PBEsol predicts that chalcopyrite MgSiN₂ (+2.4% (001) biaxial strain, out-of-plane dimension fixed) has an average electron effective mass of 0.43 m_0.
r2SCAN predicts that orthorhombic HfGeO₄ (Cmmm) (biaxial ε∥ = -3.6%, (100) plane) (remark: doubtful: two programs disagree under PBEsol) has an optical constant n at 193 nm of 2.532.
LAK predicts that tetragonal Ta₃Ir₂ (P4/mmm) has a calculated electronic band gap of 0.0 eV.
TASK gives Pd4Co3Sn2 (C2/m) a calculated electronic band gap of 0.0 eV.
HSE06 predicts that triclinic Zr₂VTe₄ (P1̄) (remark: doubtful: it includes the strain energy of another functional's geometry) has a formation enthalpy of -1.0 eV/atom.
LDA gives Cu2Pt (P-3m1) a density of electronic states g(E) within roughly 0.2 eV on either side of the Fermi level of 0.343 states/eV per atom, a mean Fermi velocity ⟨vF⟩ of 8.509 10⁵ m/s, a shear modulus (VRH average) of 86.20 GPa, a polycrystalline Young's modulus (Hill) of 230.5 GPa, a C11 of 411.9 GPa and a C12 of 174.8 GPa.
Experimentally, unstrained AgInTe2 (I-42d) has a band gap of 0.99 eV (300 K, indirect, absorption). LDA predicts that trigonal AgInTe₂ (P3m1) (biaxial ε∥ = +1.6%, (0001) plane) has a calculated electronic band gap of 0.0 eV.
r2SCAN gives Cs4MgCdSn2 (C2/m) an atomic volume of 47 A^3/atom.
r2SCAN gives trigonal Pd₂Zn₃ (P3̄m1) (+3% (0001) biaxial strain, out-of-plane dimension fixed) a ⟨dNN⟩ of 2.566 Å, a shortest bond length from Zn to its first coordination sphere of 2.549 Å and a largest Zn–ligand distance in the first coordination shell of 3.092 Å.
r2SCAN+D3(BJ) gives hexagonal Kr (P6₃/mmc) (external pressure of 8 GPa) an atomic volume of 29 A^3/atom.
MACE-MPA-0 (machine-learned potential) gives rhombohedral La₂Co₂Ga (R3̄m) a C44 of 15.41 GPa, an isotropic Poisson ratio (VRH) of 0.314, a longitudinal acoustic velocity (polycrystalline average) of 3.638 km s⁻¹, a polycrystalline transverse sound velocity of 1.894 km s⁻¹ and a ΘD (elastic) of 218.1 K.
vdW-DF2 predicts that triclinic Ba₂Sr₂SnS₅ (P1) (P1 ordering, 56% unlike pairs) (remark: doubtful: it includes the strain energy of another functional's geometry) has an energy relative to the Cm ordering of -7.540 meV/atom.
r2SCAN predicts that monoclinic Ti₂Nb₄Mo₈AlAg (C2/m) (+1.6% [100] uniaxial strain) has an atomic volume of 16 A^3/atom.
Measurements on unstrained AgAuCl4 (C2/c) find a volume of 24.88 Å³/atom (diffraction). rev-vdW-DF2 predicts that AgAuCl4 (C2/m) (+4.5% uniaxial strain along [001]) has an atomic volume of 27 A^3/atom.
PBEsol gives tetragonal TiTa₂Al₂ (P4/mbm) an atomic volume of 17 A^3/atom.
HSE06+D3(BJ) predicts that hexagonal NbSe₂ (P6₃mc) (remark: doubtful: it includes the strain energy of another functional's geometry) has a formation enthalpy of -1.0 eV/atom.
vdW-DF3-opt2 gives monoclinic Y₂Re₂CSi₂ (C2/m) (external pressure of 12 GPa) a density of electronic states g(E) within roughly 0.2 eV on either side of the Fermi level of 0.517 states/eV per atom.
PBEsol gives MnCoGa (I4mm) a density of electronic states g(E) within roughly 0.2 eV on either side of the Fermi level of 0.996 states/eV per atom, a mean Fermi velocity ⟨vF⟩ of 2.278 10⁵ m/s, a DOS spin polarization near EF of -48.63 %, a shear modulus (VRH average) of 43.06 GPa, a polycrystalline Young's modulus (Hill) of 114.6 GPa and a C11 of 112.2 GPa.
SevenNet-l3i5 (machine-learned potential) gives monoclinic BaAuAg (C2/m) (remark: without LO-TO splitting) a top zone-centre optical mode of 117 cm-1.
PET-MAD-S 1.6 (machine-learned potential) predicts that orthorhombic Ag₂SbGaTe₄ (Ama2) has an atomic volume of 34 A^3/atom.
PBEsol gives cubic ZrRuCo₄ (F4̄3m) an a-axis lattice constant of 6.685 Å, a density of 9.518 g/cm^3, a ⟨dNN⟩ of 2.494 Å, a shortest bond length from Co to its first coordination sphere of 2.356 Å and a largest Co–ligand distance in the first coordination shell of 2.371 Å.
HSE06 gives monoclinic Ba₂SrIn₂As₄ (C2/m) (biaxial ε∥ = +1.6%, (001) plane) a calculated Eg (direct) of 0.710 eV, a strain energy Es of 3.842 meV/atom and a half-trace of the in-plane stress tensor (compression negative) of 1.282 GPa.
evGW0@r2SCAN predicts that monoclinic C₁₀H₆O₆ (C2/c) (external pressure of 1.5 GPa) has a calculated electronic band gap of 4.8 eV.
vdW-DF2 predicts that quadruple perovskite SrCu₃Sn₄O₁₂ has an atomic volume of 13 A^3/atom.